Computed values

## Zn2MgO3 [P-3m1], neutral O monovacancy (V(O)) (next to 6 Zn), 24-atom cell
r2SCAN results
computed largest energy gap near the Fermi level: 1.670 eV
computed HOMO-LUMO gap: 1.670 eV
observed: Zn2MgO3 (alloy, P63mc): band gap = 3.99 eV (film, optical transmission)

## Mg2Cd2Se3Te [R3m], Bi substituting for Te, 1 in 4
r2SCAN results
remark: doubtful
computed largest energy gap near the Fermi level: 0.329 eV

## AgNa2AsS4 [I-4], neutral Na-on-Ag antisite defect (Na(Ag)), 32-atom cell
HSE06 results
computed largest energy gap near the Fermi level: 2.257 eV
computed HOMO-LUMO gap: 2.257 eV

## ordered In0.25Ga0.75Te0.75Se0.25 [P3m1], Hg-for-Ga substitution (Hg(Ga)) (site 1 of 3), 1 in 12
B3PW91 results
computed largest energy gap near the Fermi level: 0.614 eV
computed HOMO-LUMO gap: 0.000 eV

## SnCdNaKS4 [I-4], Au-for-Cd substitution (Au(Cd)), 1 in 4
HSEsol results
remark: doubtful
computed largest energy gap near the Fermi level: 1.093 eV

## Nb2SrBa3O9 [P-3m1], Zr-for-Nb substitution (Zr(Nb)), 1 in 4
SCAN0 results
computed largest energy gap near the Fermi level: 3.559 eV
computed HOMO-LUMO gap: 0.000 eV
total magnetization of the cell: 1 μB
highest spin moment of any atom: 0.320 μB

## Ga3In3PSb5 [Cm], neutral interstitial H atom (H(i)), 36-atom cell
HSE06 results
computed largest energy gap near the Fermi level: 0.495 eV
computed HOMO-LUMO gap: 0.000 eV

## Na3BS3 [C2/c], neutral interstitial F atom (F(i)), 28-atom cell
HSEsol results
remark: doubtful: the moment doesn't fit the electron count, so bands are partly filled on this k-mesh
computed largest energy gap near the Fermi level: 3.074 eV
computed HOMO-LUMO gap: 0.000 eV
total magnetization of the cell: 0.524 μB
highest spin moment of any atom: 0.175 μB

## chalcopyrite AgAlS2 [I-42d], Ir substituting for Ag, 1 in 10
HSEsol results
computed largest energy gap near the Fermi level: 1.704 eV
computed HOMO-LUMO gap: 1.704 eV
observed: undoped AgAlS2 (I-42d): band gap = 3.13 eV (single crystal, room-temperature gap)

## 8H-ZnS, I-for-S substitution (I(S)) (site 4 of 4), 3.12% I
r²SCANh results
remark: doubtful
computed largest energy gap near the Fermi level: 2.071 eV
total magnetization of the cell: 0.500 μB
highest spin moment of any atom: 0.041 μB
observed: undoped ZnS (8H, P63mc): band gap = 3.83 eV

## NbRbFr2Te4 [I-42m], neutral Rb-on-Fr antisite defect (Rb(Fr)), 32-atom cell
DD-r²SCANH results
computed largest energy gap near the Fermi level: 2.698 eV
computed HOMO-LUMO gap: 2.698 eV

## TaLu2LaO7 [Cmcm]
HSE06 results
computed largest energy gap near the Fermi level: 5.206 eV
computed HOMO-LUMO gap: 5.206 eV

## zinc-blende CdSe [F-43m], Mg-for-Cd substitution (Mg(Cd)), 1 in 16
HSE06 results
computed largest energy gap near the Fermi level: 1.593 eV
computed HOMO-LUMO gap: 1.593 eV
observed: undoped CdSe (sphalerite, F-43m): band gap = 1.7 eV (300 K, direct)

## Cd2PbSe3 [C2/c], neutral Se monovacancy (V(Se)) (site 2 of 2), 36-atom cell
HSE06 results
computed largest energy gap near the Fermi level: 0.564 eV
computed HOMO-LUMO gap: 0.000 eV

## ordered AlP0.5As0.25Sb0.25 [Amm2]
HSE06 results
computed largest energy gap near the Fermi level: 1.080 eV
computed HOMO-LUMO gap: 1.080 eV

## chalcopyrite AlAgTe2, Ir-for-Ag substitution (Ir(Ag)), 1 in 10
r²SCAN+D3(BJ)-ATM results
computed largest energy gap near the Fermi level: 0.486 eV
computed HOMO-LUMO gap: 0.486 eV
observed: undoped AlAgTe2 (chalcopyrite, I-42d): band gap = 2.27 eV (direct)

## Zr3GeO8 [I-42m], Re substituting for Zr (4-fold site), 1 in 12
PBEsol results
computed largest energy gap near the Fermi level: 2.310 eV
computed HOMO-LUMO gap: 0.000 eV

## 2H-AlCuO2 [P6_3/mmc], S-for-O substitution (S(O)), 1 in 16
WC results
computed largest energy gap near the Fermi level: 1.907 eV
computed HOMO-LUMO gap: 1.907 eV

## MnZnCa3O6 [R-3c], Ga-for-Zn substitution (Ga(Zn)), 1 in 4
HSE06 results
remark: not the ground state; doubtful
computed largest energy gap near the Fermi level: 1.257 eV

## RbI3 [Pnma]
HSE06 results
computed largest energy gap near the Fermi level: 2.707 eV
computed HOMO-LUMO gap: 2.707 eV

## Fe-langasite Sr3Fe3Si2NbO14
HSE06 results
remark: not the ground state
computed largest energy gap near the Fermi level: 3.741 eV
computed HOMO-LUMO gap: 3.741 eV
highest spin moment of any atom: 4.011 μB
observed: ordered moment = 3.87 μB (for Fe, 1.8 K, neutron powder diffraction)

## Ba2ScBiO6 [Fm-3m]
LDA results
computed largest energy gap near the Fermi level: 1.812 eV
computed HOMO-LUMO gap: 1.812 eV

## ordered In1.5Ga0.5O3 [R-3], Sn-for-Ga substitution (Sn(Ga)) (site 1 of 2), 1 in 4
HSE06 results
computed largest energy gap near the Fermi level: 2.480 eV
computed HOMO-LUMO gap: 0.000 eV

## tetragonal scheelite VBiO4
DD-r²SCANH results
computed largest energy gap near the Fermi level: 3.539 eV
computed HOMO-LUMO gap: 3.539 eV